Task: estimate the LDA result for NiSi2 (space group Fm-3m).
Answer: average volume per atom 13 Å3/atom
In experiments on NiSi2 (Fm-3m), the volume is 13.17 Å³/atom (diffraction).

Q: What does r2SCAN give for ZrCoNiGaAl4 (space group I4mm, tetragonal)?
A: The average volume per atom is 14 Å3/atom.

Q: What does r2SCAN give for Hf2NbSb2 (space group I4/mmm)?
A: The average volume per atom is 22 Å3/atom.

Q: What does r2SCAN give for ordered WSe0.5S1.5 (space group P63/mmc, hexagonal)?
A: The average volume per atom is 20 Å3/atom.

Q: What does r2SCAN give for NbMoNi3Si (space group P63mc, hexagonal)?
A: The average volume per atom is 12 Å3/atom.

Task: estimate the r2SCAN result for ZrInB (space group P-3m1, trigonal).
Answer: average volume per atom 17 Å3/atom

Task: estimate the r2SCAN result for TlNdO3 (space group Ibca, orthorhombic).
Answer: average volume per atom 16 Å3/atom

Q: What does r2SCAN give for Y3Cd2Ga4Si2 (space group P-3m1)?
A: The average volume per atom is 22 Å3/atom.

Q: What does r2SCAN give for Sn(PO4)F·H2O (space group P21/c, monoclinic)?
A: The average volume per atom is 12 Å3/atom.

Task: estimate the r2SCAN result for Hf2ZnSnSb2 (space group P-4m2, tetragonal).
Answer: average volume per atom 22 Å3/atom

Task: estimate the r2SCAN result for ScInS2 (space group C2/c, monoclinic).
Answer: average volume per atom 23 Å3/atom

Task: estimate the r2SCAN+U result for CsRb2MoO5 (space group I4/mcm, tetragonal).
Answer: average volume per atom 21 Å3/atom

Q: What does r2SCAN give for Sr3Ge2 (space group P4/mbm)?
A: The average volume per atom is 32 Å3/atom.

Task: estimate the r2SCAN result for Sr2SmNbO6 (space group P21/c).
Answer: average volume per atom 15 Å3/atom

Task: estimate the optB86b-vdW result for Cu3Au2 (space group I4/mmm, tetragonal).
Answer: average volume per atom 14 Å3/atom

Task: estimate the r2SCAN result for Bi2Sb4O13 (space group C2/c, monoclinic).
Answer: average volume per atom 13 Å3/atom